1. rhombohedral BaBiO3 [R-3], +0.75% biaxial strain in the (11-20) plane: LDA volume 16.3 Å³/atom; vs measured: unstrained BaBiO3 (R-3): volume 16.58 Å³/atom (diffraction)
2. Pt2Fe7 [P-31m]: PET-OMat-S (machine-learned potential) volume 13.0 Å³/atom
3. ScBi2SbS6 [P1]: PET-OMAD-S (machine-learned potential) volume 25.4 Å³/atom
4. BaPbSe2 [P63/mmc]: HSE12+SOC volume 32.6 Å³/atom
5. TaNb2Si2 [P4/mbm]: HSE06 volume 15.6 Å³/atom
6. MgPtIn [F-43m]: PBEsol volume 20.8 Å³/atom
7. TiZrInGa [P4mm]: OFR2 volume 18.3 Å³/atom
8. Na2TlAsSe4 [I-42m]: HSE06 volume 29.7 Å³/atom
9. NbWNiAl3 [R3m]: r²SCAN volume 14.2 Å³/atom
10. ordered ZnS0.5Te0.5 [R3m]: vdW-DF-C09 volume 24.2 Å³/atom
11. Ti2GeO [R3m]: r²SCAN+rVV10 volume 12.6 Å³/atom
12. GaAl5As6 [C222]: PET-MAD-S 1.6+D3(BJ) (machine-learned potential) volume 22.6 Å³/atom